Computed values

Li3NbS4 (P-43m, cubic) / r2SCAN / hydrostatic piezoelectric coefficient 0.0 pC/N / largest piezoelectric shear coefficient 2.6 pC/N / largest coupling of a shear thickness vibration 0.1 %
AsCuHfSi (P4/nmm, tetragonal) / PBEsol / resistivity at 300 K 16.8 μΩ cm
NaO12P3Sn4 (R3c, rhombohedral) / HSE06 / calculated band gap 4.76 eV
orthorhombic LaO3Sc (Pnma, orthorhombic) / HSE06 / calculated band gap 5.85 eV [observed: band gap 6.0 eV (onset of optical conductivity)]
SrPd2H5 (I4/mmm) / r2SCAN / formation energy -0.30 eV/atom
Li3TaSe4 (P-43m) / r2SCAN+rVV10 / density 3.64 g/cm³ / energy above competing phases 52 meV/atom / cohesive energy 4.13 eV/atom
Lu2(CN2)3 (C2/m) / rev-vdW-DF2 / energy above competing phases 9 meV/atom
YSeI (Pmmn) / PBE / magnetic moment 0.00 μB/atom